Simulation summary

## ScWRe$_2$B$_2$ [#189], spin polarisation off
DFT (r2SCAN) results
density ρ: 13.86 g cm⁻³
cohesive energy: 6.97 eV per atom
total density of states (TDOS) at E$_F$: 0.51 per eV per atom

## NbVW$_2$ [#225]
DFT (r2SCAN) results
total magnetic moment per atom: 0.00 μ_B/atom

## CsNa$_2$BP$_2$ [#139]
DFT (r2SCAN) results
density ρ: 2.54 g cm⁻³
E$_{hull}$ (compound itself excluded from the hull): -18 meV per atom
cohesive energy: 3.17 eV per atom

## KHPO$_3$F [#14]
r2SCAN+rVV10 results
ΔH$_f$: -2.30 eV per atom

## LiB$_3$O$_5$ (lithium triborate) [#19]
DFT (r2SCAN) results
density ρ: 2.99 g cm⁻³
E$_{hull}$ (compound itself excluded from the hull): 51 meV per atom
cohesive energy: 6.35 eV per atom
expt.: LiB3O5 (Pna21): density = 2.478 g/cm³ (single crystal)

## KNaV$_2$N$_4$ [#51]
r2SCAN+rVV10 results
shear modulus μ: 41 GPa
Young's modulus (Y): 107 GPa

## Li$_2$CoCl$_4$ [#65]
r2SCAN+rVV10 results
density ρ: 2.76 g cm⁻³
E$_{hull}$ (compound itself excluded from the hull): 5 meV per atom
cohesive energy: 3.60 eV per atom

## RbBaBi [#194]
r2SCAN+rVV10 results
shear modulus μ: 15 GPa
Young's modulus (Y): 37 GPa

## NaGeIO$_6$ [#149]
DFT (r2SCAN) results
calculated direct band gap: 3.57 eV

## ZnBeF4 [I41/a]
hybrid DFT (HSE06) results
calculated VBM–CBM gap: 7.96 eV

## Li$_3$Bi (lithium bismuthide) [#176]
DFT (r2SCAN) results
ΔH$_f$: -0.53 eV per atom
expt.: Li3Bi (Fm-3m): formation enthalpy = -55.5 kcal/mol (298 K)

## Cu$_3$MnS$_4$ [#215]
DFT (r2SCAN) results
ΔH$_f$: -0.46 eV per atom

## Ir$_2$Zn$_2$In [#164]
DFT (r2SCAN) results
shear modulus μ: 41 GPa
Young's modulus (Y): 111 GPa

## YbTa2O6 [P-31m]
DFT (r2SCAN) results
volume: 13.1 Å^3/atom

## Mn$_4$FeCr$_3$F$_{20}$ [#2]
r2SCAN+U results
density ρ: 3.74 g cm⁻³
E$_{hull}$ (compound itself excluded from the hull): 24 meV per atom

## N2S5O7 [P1]
hybrid DFT (HSE06) results
calculated direct band gap: 3.29 eV

## Re2OsIrB2 [P3m1], no spin
DFT (r2SCAN) results
K$_0$: 375 GPa

## Hg$_2$ReF$_6$ [#12]
DFT (r2SCAN) results
highest magnetic moment on any atom: 1.41 μ_B
saturation magnetic polarisation J$_s$: 0.00 T
magnetic energy difference ΔE = E$_{other}$ − E$_{FM}$ (lowest-energy other order): -7.5 meV per magnetic atom

## LaNbReO$_6$ [#12]
DFT (r2SCAN) results
volume: 13.6 Å^3/atom

## Sc3Cr3S7 [R3]
DFT (r2SCAN) results
total magnetic moment per atom: 0.90 μ_B/atom

## Na$_2$Zn$_2$Si$_2$O$_7$ [#5]
DFT (r2SCAN) results
volume: 12.7 Å^3/atom

## ZrMo$_2$O$_8$ (zirconium molybdate) [#164]
r2SCAN+U results
volume: 16.8 Å^3/atom
expt.: ZrMo2O8 (C2/c): volume = 13.00 Å³/atom (diffraction)

## MgNiSi2 [C2221]
DFT (r2SCAN) results
density ρ: 3.98 g cm⁻³
cohesive energy: 4.20 eV per atom
total density of states (TDOS) at E$_F$: 0.268 per eV per atom

## brucite-type cobalt(II) hydroxide
DFT (r2SCAN) results
density ρ: 3.86 g cm⁻³
E$_{hull}$ (compound itself excluded from the hull): 50 meV per atom
cohesive energy: 4.07 eV per atom
expt.: density = 3.81 g/cm³ (β, C6 type)